Simulation summary

Task: estimate the r²SCAN result for InGaAlN3 (space group P63mc).
Answer: atomic volume 12.4 Å^3/atom

Task: estimate the GGA-PBE result for orthorhombic Ge₄Mn₃Ni₄ (space group No. 71).
Answer: largest local magnetic moment (spin contribution) 3.500 μB

Q: What does r²SCAN give for orthorhombic AgCoCu (space group No. 44) (at p = 6 GPa)?
A: The ⟨v_F⟩ is 4.127 10⁵ m/s, the spin polarization P close to the Fermi level is -55.03 % and the largest local magnetic moment (spin contribution) is 1.795 μB.

Task: estimate the GGA-PBE result for tetragonal Br₅CsSn₂ (space group No. 140).
Answer: mass per unit volume 4.277 g/cm^3, mean nearest-neighbour distance 2.942 Å, lattice constant a 8.608 Å, lattice parameter c 16.14 Å and average of the 8 shortest interatomic distances from the Sn site 3.264 Å
In the lab, Br5CsSn2 (I4/mcm) shows a = 8.504, c = 15.299 Å (powder, 295 K, synchrotron XRD).

Task: estimate the r2SCAN+D3(BJ) result for Al4SbAs3 (space group P-43m).
Answer: hole effective mass m_h* harmonically averaged over directions 0.241 m0

Task: estimate the GGA-PBEsol result for orthorhombic Bi₂Y (space group No. 63).
Answer: enthalpy of formation -0.62 eV atom⁻¹

Q: What does GGA-PBE give for tetragonal scandium orthoniobate (space group No. 115) (at p = 2 GPa) (remark: doubtful)?
A: The effective mass of electrons is 0.64 m0.

Task: estimate the GGA-PBEsol result for monoclinic Al₄CuRu (space group No. 11) (+3% strain along the [001] axis, no transverse cell relaxation).
Answer: theoretical VBM–CBM gap 0.00 eV

Q: What does HSE06@PBE give for ZrSiC2 (space group R3m)?
A: The theoretical VBM–CBM gap is 1.77 eV.

Task: estimate the PW91 result for LiMg (space group P4/mmm).
Answer: DOS near E_F (about ±0.2 eV) 0.414 states/eV per atom

Q: What does GGA-PBE give for a sheet of BSb (-1% biaxial strain in its plane) (remark: without LO-TO splitting)?
A: The highest Γ-point phonon frequency is 730 cm-1.

Q: What does HSE06@PBE give for rhombohedral ordered Ga₀.₅Al₁.₅O₃ (space group No. 148) (under biaxial strain of +1% in the (0001) plane)?
A: The theoretical VBM–CBM gap is 6.33 eV.
In experiments on Ga0.5Al1.5O3 (alloy, R-3c), the band gap is 7.88 eV (film, XPS energy-loss onset).

Task: estimate the GGA-PBEsol result for tetragonal Al₈Fe₄Gd (space group No. 139) (under biaxial strain of -2.4% in the (001) plane).
Answer: strain component in the direction normal to (001) 1.029 %

Q: What does GGA-PBEsol give for a freestanding sheet of platinum disulphide (at the lattice parameters of PtSe₂)?
A: The IP is 6.22 eV.

Task: estimate the r²SCAN result for cubic perovskite barium zirconium oxide (relaxed from Pm-3m).
Answer: theoretical lowest direct bandgap 3.959 eV
Experimentally, it has a smallest direct gap of 5.3 eV (cubic perovskite, Gamma-Gamma).

Q: What does LDA give for zinc blende ZnS (space group No. 216) (under biaxial strain of +0.5% in the (111) plane)?
A: The theoretical lowest direct bandgap is 1.998 eV.
In experiments on unstrained ZnS (zincblende, F-43m), the band gap is 3.68 eV (300 K).